First-principles data

When a sheet of GaInTe₂ is calculated with rSCAN (remark: doubtful), the ionization potential is 5.53 eV.

When alpha-O₅V₂ (space group Pmmn, no. 59) (under biaxial strain of -3.6% in the (001) plane) is calculated with r²SCAN, the maximum distance from V to its first-shell neighbors is 2.005 angstrom and the strain perpendicular to the (001) plane is 7.702 %.

We ran GGA-PBEsol on CoCu₂S₄Sn (space group Fmm2, no. 42) (+1% uniaxial deformation along [010]) and found that its computed Eg is 0.00 eV.

We ran PBE+D3(BJ) on W2Se3S (space group Cm) (+3% biaxial strain in the (100) plane, other dimensions held) (remark: doubtful) and found that its electron effective mass m* is 0.47 m0.

When AlFe₂Mo (space group I4/mmm, no. 139) is calculated with SevenNet-l3i5 (machine-learned potential) (remark: doubtful), the K0 is 232 GPa.

We ran GGA-PBE on MoSe₄V (space group P6̄m2, no. 187) (in the NbMoSe₄ lattice) and found that its magnetic moment is 0.15 μB per atom.

We ran GGA-PBE on MoN (space group P6₃/mmc, no. 194) (under biaxial strain of -2% in the (0001) plane) and found that its mean atomic volume is 9.8 Å3/atom. In the lab, unstrained MoN (P63mc) shows a volume of 10.01 Å³/atom (diffraction).

We ran EAM (force field) on TaW (space group R3̄m, no. 166) and found that its mean atomic volume is 17.5 Å3/atom.

We ran vdW-DF-cx on CHfMo₂N₂ (space group P3m1, no. 156) and found that its electronic DOS in a window of about ±0.2 eV centered on the Fermi energy is 0.480 states/eV per atom.

When AlInP₂ (space group P4̄m2, no. 115) (+1% (001) biaxial strain, out-of-plane dimension fixed) is calculated with GW (G0W0@PBE), the computed direct gap Eg,dir is 2.142 eV. In the lab, Al0.5In0.5P (alloy, F-43m) shows a smallest direct gap of 2.69 eV (film, 5 K).

We ran PBEsol+U on TiGeO4 (space group Cmmm) and found that its mean atomic volume is 10.0 Å3/atom.

We ran GGA-PBEsol on LiNaNb₂O₆ (space group R3, no. 146) (under biaxial strain of +3.6% in the (0001) plane) and found that its strain perpendicular to the (0001) plane is -1.690 %.

When N₃NbTa₂ (space group Pmm2, no. 25) (+3% uniaxial deformation along [010]) is calculated with GGA-PBE, the computed Eg is 0.00 eV.

When HfSiTa (space group Pnma, no. 62) is calculated with WC, the electronic DOS in a window of about ±0.4 eV centered on the Fermi energy is 0.505 states/eV per atom.

When B₂In₂N₃P (space group Pmm2, no. 25) (in the Ga₂B₂N₃P lattice) is calculated with rSCAN, the electronic DOS in a window of about ±0.2 eV centered on the Fermi energy is 0.226 states/eV per atom.

We ran PBE+D3(BJ) on BiS₂Se₂Ta (space group Cm, no. 8) and found that its a-axis length is 12.24 angstrom, its length of lattice vector b is 3.589 angstrom, its c lattice constant is 6.639 angstrom, its calculated density is 7.054 g/cm^3, its avg. NN distance rNN is 2.544 angstrom and its conventional-cell β is 99.08 degrees.

We ran GGA-PBE on Cu₃NaO₂ (space group R3̄m, no. 166) and found that its mean atomic volume is 15.3 Å3/atom.

When B₂PSb (space group R3m, no. 160) is calculated with GGA-PBEsol, the formation energy from the elements is 0.13 eV per atom.

We ran GGA-PBEsol on AgAsF₄ (space group Cmmm, no. 65) and found that its a-axis length is 7.444 angstrom, its length of lattice vector b is 7.690 angstrom, its c lattice constant is 3.294 angstrom, its calculated density is 4.558 g/cm^3 and its avg. NN distance rNN is 2.097 angstrom.

When Al₂LaO₆Y (space group Imm2, no. 44) is calculated with DFT-LDA, the formation energy from the elements is -3.77 eV per atom.

We ran PET-OMAD-S (machine-learned potential) on CdGa₂Sb₄Sn (space group Cm, no. 8) and found that its mean atomic volume is 31.3 Å3/atom.

When HfSi₂Ti (space group Cmmm, no. 65) (under 10 GPa) is calculated with r²SCAN, the electronic DOS in a window of about ±0.2 eV centered on the Fermi energy is 0.420 states/eV per atom.

When Pb2HfTiO6 (space group Fm-3m) is calculated with GGA-PBEsol, the computed Eg is 2.38 eV.

When SnSiO4 (space group C2) is calculated with SevenNet-0 (machine-learned potential), the minimum optical phonon frequency ω_min at the Γ point (imaginary modes negative) is -26.07 1/cm.

We ran GW (G0W0@PBE) on Si₇Sn (space group Pmm2, no. 25) (under 2 GPa) (remark: doubtful: the step to a band edge, which was taken from another method's bands, may not hold here) and found that its computed Eg is 0.68 eV.

When hexagonal B₂Ti (under biaxial strain of -1% in the (112̄0) plane) is calculated with GGA-PBEsol, the strain perpendicular to the (112̄0) plane is 0.272 %.

When Pb2HfSnO6 (space group Pmm2) is calculated with GGA-PBEsol (remark: without LO-TO splitting), the top zone-centre optical mode is 728 1/cm.

When anhydrite (CaO₄S) (space group Cmcm, no. 63) (under biaxial strain of -1.6% in the (001) plane) is calculated with GGA-PBEsol, the low-frequency dielectric constant is 6.7. In experiments on unstrained CaO4S (anhydrite, Cmcm), the static permittivity is 6.5 (at MHz frequencies).

When PtSe₈Sn₃ (space group C2/m, no. 12) (under biaxial strain of +1% in the (001) plane) is calculated with rev-vdW-DF2, the mean atomic volume is 25.4 Å3/atom.

When La4TiV2O12 (space group P1) is calculated with PBE+U, the mean atomic volume is 12.5 Å3/atom.

When Ag₃As₂Ca₃P (space group P6̄, no. 174) is calculated with DFT-LDA, the formation energy from the elements is -0.86 eV per atom.

We ran MACE-MPA-0 (machine-learned potential) on PdNiGe (space group P4/nmm) and found that its mean atomic volume is 14.0 Å3/atom.